Calculated properties

thenardite (Na2SO4) (space group Fddd), +1.5% biaxial strain in the (001) plane
functional: GGA-PBEsol
lattice constant a: 5.967 angstrom
b-axis length: 9.944 angstrom
cell length c: 12.26 angstrom
mass density: 2.593 g cm⁻³
mean nearest-neighbour (NN) spacing: 1.733 angstrom
minimum first-shell distance around O: 1.496 angstrom
measured: Na2SO4 (Fddd): a = 5.868, b = 9.829, c = 12.302 Å (diffraction, on the paper's own axes); unstrained Na2SO4 (Fddd): density = 2.69 g/cm³ (288 to 298 K)

PbHgSTe (space group R3m)
functional: MACE-MPA-0 (machine-learned potential)
C11: 31.81 GPa
C12: 23.74 GPa
C13: 16.67 GPa
C33: 40.87 GPa
C44: -17.43 GPa

ordered W0.5Mo0.5O3, 2D form, +2% biaxial strain in its plane
functional: GGA-PBEsol
remark: doubtful
E_vac − E_VBM: 8.92 eV

Mn3NiN (space group Pm-3m), +0.75% uniaxial strain along [001]
functional: SevenNet-l3i5 (machine-learned potential)
E_strain: 0.185 meV per atom
σ (uniaxial, tension positive): 0.653 GPa